Calculated properties

HSE06 gives Y5ScRh3Pd3 in No. 44 a volume of 20.1 Å³ per atom.
r2SCAN gives Sc6Zn6Sn2Si in No. 12 a volume of 18.5 Å³ per atom.
r2SCAN predicts that NiAl2 in No. 225 has a volume of 14.9 Å³ per atom.
rVV10 predicts that Nb2CSTe in No. 156 has a volume of 18.2 Å³ per atom.
r2SCAN gives CaYAgS3 in No. 11 a volume of 22.3 Å³ per atom.
HSE06 gives CsKLiSb in No. 11 a volume of 39.1 Å³ per atom.
PBEsol gives Fe3CoPt4 in No. 123 a volume of 13.3 Å³ per atom.
r2SCAN gives Ru2PdNi3GeSi2 in No. 38 a volume of 12.4 Å³ per atom.
PBEsol predicts that Sr2Pd2Si3Ge3 in No. 5 has a volume of 19.1 Å³ per atom.
PBEsol predicts that Mn5Si in P4/mmm has a volume of 10.5 Å³ per atom.
PET-OMat-S (machine-learned potential) gives HfIn2 in No. 65 a volume of 22.2 Å³ per atom.
MACE-MPA-0 (machine-learned potential) predicts that TiTaCo2Al2Ni2 in Cm has a volume of 13.1 Å³ per atom.
When ZrPtGe (Pnma) is measured, the volume is 16.91 Å³/atom (295 K, diffraction). r2SCAN+SOC predicts that ZrPtGe in P63mc has a volume of 17.9 Å³ per atom.
In the lab, VO2 (P42/mnm) shows a volume of 9.77 Å³/atom (diffraction). MACE-MPA-0 (machine-learned potential) predicts that rutile vanadium dioxide in No. 136 has a volume of 10.3 Å³ per atom.
SevenNet-l3i5 (machine-learned potential) predicts that RuNiAl2 in P4/mmm has a volume of 12.9 Å³ per atom.
PET-OMat-S (machine-learned potential) predicts that Y2Sc2Sb3Te in No. 65 has a volume of 27.9 Å³ per atom.